Simulation summary

Calculations on tetragonal TaNi₆Ga (space group P4/mmm) with r2SCAN yield an electron-phonon resistivity at 300 K of 17.6 μΩ-cm. Calculations on tetragonal SrCu₂O₂ (space group I4₁/amd) (under biaxial strain of +0.5% in the (001) plane) with r2SCAN yield a lowest ω_opt(Γ) (< 0 if imaginary) of 54.64 cm^-1, a mean phonon thermal conductivity κph at a temperature of 300 K of 2.691 W/(m·K), an in-plane (⊥ c) lattice thermal conductivity at room temperature of 2.515 W/(m·K), a c-axis lattice thermal conductivity at room temperature of 3.042 W/(m·K) and a mean phonon thermal conductivity κph at room temperature, excluding phonon-isotope scattering of 2.706 W/(m·K). Calculations on rhombohedral InGa₃P₃As (space group R3m) (in the unit cell of InGa₃P₃Sb) with HSE06 yield a theoretical bandgap energy of 1.20 eV. With r2SCAN, we obtain for ScAuO3 (space group Cmmm) (remark: doubtful) an average high-frequency dielectric constant of 6.210 and a directionally averaged long-wavelength refractive index of 2.492. Experiment gives MgAl2O4 (Fd-3m) a = 8.08 Å and a density of 3.57 g/cm³ (spinel, polycrystal, Raytran spinel). With r2SCAN, we obtain for normal spinel MgAl₂O₄ a lattice parameter along the a axis of 8.078 Å, a theoretical density of 3.585 g/cm³, an average nearest-neighbor distance of 1.919 Å, a minimum first-shell distance around O of 1.916 Å and a distance from O to its farthest first-shell neighbor of 1.939 Å. With optB88-vdW, we obtain for trigonal SrGe₂S₃ (space group P-3m1) a me* of 0.25 m_0. With r2SCAN, we obtain for Ga4PAs2Sb (space group I-4) a lattice parameter along the a axis of 5.730 Å, a c of 11.45 Å, a theoretical density of 5.139 g/cm³ and an average nearest-neighbor distance of 2.440 Å. Calculations on monoclinic Ba₂BiNbO₆ (space group C2/m) with r2SCAN yield a me* of 0.53 m_0. Calculations on hexagonal MoP with r2SCAN yield a lowest ω_opt(Γ) (< 0 if imaginary) of 397.4 cm^-1, a phonon contribution to the basal-plane electrical resistivity at room temperature of 12.47 μΩ-cm, a ρph(300 K) along c of 9.164 μΩ-cm, an electron-phonon coupling strength λ of 0.281 and an electron mean free path at room temperature of 10.63 nm. Calculations on orthorhombic In₂TeS (space group Pmn2₁) with PBEsol (remark: doubtful: it relaxed to a cell whose proportions differ from the given one's by over 8%; without LO-TO splitting) yield an ω_max(Γ) of 282 cm^-1. With HSE06, we obtain for orthorhombic TiHfCN (space group Pmm2) a DOS within ~0.2 eV of EF of 0.336 states/eV per atom and an avg. Fermi velocity vF of 4.029 10⁵ m/s. Calculations on tetragonal Sr₂Co₂GaGe (space group P4mm) with SevenNet-l3i5 (machine-learned potential) yield a bulk modulus B0 of 47 GPa. With revPBE0, we obtain for tetragonal Cd₄SSeTe₂ (space group I-42m) a VRH shear modulus G of 15.78 GPa, a polycrystalline Young's modulus (Hill) of 42.24 GPa, an elastic constant C11 of 57.01 GPa, an elastic constant C12 of 37.44 GPa, an elastic constant C13 of 37.11 GPa and an elastic constant C33 of 55.58 GPa. In the lab, BaSi2 (Pnma) shows a smallest direct gap of 1.39 eV (film, 500 nm, 295 K, direct absorption edge from photocurrent spectrum). Calculations on orthorhombic BaSi₂ (under biaxial strain of -0.8% in the (010) plane) with GW (G₀W₀@r²SCAN) yield a theoretical min. direct gap of 1.492 eV. With PET-OMAD-S (machine-learned potential), we obtain for cubic Ca₂AuBi (space group Fm-3m) an enthalpy of formation of -0.83 eV atom⁻¹. Calculations on rhombohedral Y₂SbSe (space group R-3m) with HSE06 yield a DOS within ~0.2 eV of EF of 0.330 states/eV per atom and an avg. Fermi velocity vF of 7.327 10⁵ m/s. With r²SCAN+D3(BJ), we obtain for Cs2NaAlH6 (space group Fm-3m) a lowest ω_opt(Γ) (< 0 if imaginary) of 83.17 cm^-1, an average high-frequency dielectric constant of 3.455, a directionally averaged long-wavelength refractive index of 1.859 and a birefringence (ne − no) of 0.000. Calculations on orthorhombic MnCo₂Bi (space group Immm) with PBEsol+DMFT yield a maximum PM-phase persistent d-shell moment of 3.676 Bohr magnetons and a largest instantaneous d-shell magnetic moment of 3.796 Bohr magnetons. With HSE06, we obtain for hexagonal CrCoGe (space group P6₃/mmc) a theoretical bandgap energy of 0.00 eV. With r2SCAN, we obtain for FeCo3Ni2 (space group P2/m) a net magnetic moment μ of 1.62 Bohr magnetons per atom. Calculations on tetragonal TiV₂Cr (space group P4/mmm) with MS0 yield an enthalpy of formation of 0.07 eV atom⁻¹. Calculations on rhombohedral Au₃TaS₃Te (space group R3m) with r2SCAN yield a me* of 0.25 m_0. Calculations on tetragonal TiAuSi₂ (space group P4/mmm) (in the unit cell of TiAuAl₂) with PBEsol yield a bulk resistivity × MFP, basal plane of 12.08 10⁻¹⁶ Ω m² and a ρ0λ along c of 9.411 10⁻¹⁶ Ω m². Measurements on unstrained CaO (NaCl type, Fm-3m) find a band gap of 7.0 eV (approximate value). Calculations on rock salt CaO (space group Fm-3m) (applied [110]–[001] shear of +3.6%) with r²SCAN+D4 yield a theoretical bandgap energy of 4.13 eV. Calculations on hexagonal Os₂B₃ (space group P6₃/mmc) with HSE06 yield an enthalpy of formation of -0.32 eV atom⁻¹. With r2SCAN, we obtain for rhombohedral Zn₂AgB (space group R3m) an enthalpy of formation of 0.51 eV atom⁻¹. Calculations on YRh (space group P63/mmc) with PBEsol (remark: without LO-TO splitting) yield an ω_max(Γ) of 189 cm^-1. Calculations on trigonal AlNbMo₄ (space group P-3m1) with HSEsol yield a bulk modulus B0 of 238 GPa. Measurements on unstrained ZnS (phase not stated) find a band gap of 3.68 eV (300 K, direct). Calculations on 15R-ZnS (space group R3m) (-4.5% uniaxial strain along [1-100], other dimensions held) with DSH yield a theoretical bandgap energy of 4.06 eV. Calculations on cubic HfTa₃P₄ (space group Pm-3m) with r²SCAN-L (remark: doubtful) yield a DOS within ~0.2 eV of EF of 0.724 states/eV per atom. Calculations on monoclinic Sc₃In₃Al₂N₈ (space group P2/m) with PBEsol yield a theoretical bandgap energy of 1.97 eV. Calculations on rhombohedral LuGaCO (space group R-3m) with HSE06 yield a theoretical density of 8.645 g/cm³, an average nearest-neighbor distance of 2.079 Å, a lattice parameter along the a axis of 3.410 Å, a c of 31.21 Å and a mean distance between the lutetium site and the 6 closest atoms of 2.358 Å.